Simulation summary

formula	symmetry	case	experimental value	method	calculated band gap [eV]
AuO2Y	P6_3/mmc	same cell size and shape as ScAuO2	-	HSE	2.92
chalcopyrite N2NaP	-	(001) biaxial strain, ε = +4.5%	-	GGA-PBE	4.37
AlInN3Sc	P3m1	-	-	PBEsol0	3.63
rock-salt ClK	-	-	band gap = 8.4 eV (rocksalt)	r²SCAN	5.85
B3NP2	Imm2	-	-	GGA-PBE	0.71
cubic diamond (C)	-	(001) biaxial strain, ε = +2%	unstrained C (diamond, Fd-3m): band gap = 5.4 eV (298 K)	GW (G₀W₀@PBE)	4.71
OsAs2	Pnnm	on the lattice of FeAs2	unstrained OsAs2 (Pnnm): optical gap = 0.9 eV (298 K, diffuse reflectance)	rSCAN	0.90
Ca2IP	R-3m	at p = 8 GPa	-	HSE06@PBE	1.85
cubic perovskite Br3CaCs	Pm-3m	-	-	GGA-PBE	4.31
rock-salt CaTe	Fm-3m	at p = 8 GPa	CaTe (Fm-3m) at ambient pressure: optical gap = 4.1 eV	LDA	0.77
half-Heusler CoSbTi	-	-	-	revTPSS	1.07
V	Im-3m	-	band gap = 0 eV (a metal, no gap)	AM05	0.00